Computed values

Formula; Space group; observed; Functional; Remark; Result
antifluorite K2Se; -; volume 37.69 Å³/atom (diffraction); SCAN; -; cell volume per atom 37 A^3/atom
CsH2PO4; P2_1/m; volume 14.67 Å³/atom (diffraction); rVV10; -; cell volume per atom 14 A^3/atom
CaV2O6; C2/m; -; hybrid DFT (HSE06); it relaxed far from the starting structure; calculated band-gap energy 4.6 eV
baryte (BaSO4); -; bulk modulus 53 GPa (barite, isotropic polycrystalline average); DFT (r2SCAN); -; bulk modulus 58 GPa
cubic BaZrO3; Pm-3m; -; DFT (PBEsol); -; maximum phonon frequency at Γ with the non-analytical term correction 691 cm-1
alpha-BiB3O6; C2; -; hybrid DFT (HSE06); -; formation energy from the elements -2.2 eV atom⁻¹
Tl2O; R-3m; volume 22.51 Å³/atom (diffraction); rev-vdW-DF2; -; cell volume per atom 24 A^3/atom
KAsSe2; Cc; -; DFT (LDA); -; formation energy from the elements -0.6 eV atom⁻¹
t-Se; -; smallest direct gap 1.95 eV (at an unstated temperature); HSEsol; -; calculated minimum direct band gap 1.93 eV
Ti2InC MAX phase; -; -; revTPSS; the same as without the splitting, since it is a metal in revTPSS; maximum phonon frequency at Γ with the non-analytical term correction 649 cm-1
MnV2O4; Fd-3m; -; r2SCAN+rVV10; -; bulk modulus 181 GPa
orthorhombic NiSi; Pnma; a = 5.178, b = 3.331 Å (orthorhombic Pnma, Pnma setting, powder XRD, on the paper's own axes); B3LYP; -; "cell parameter a 5.173 Å; b lattice parameter 3.387 Å; unit cell dimension c 5.638 Å"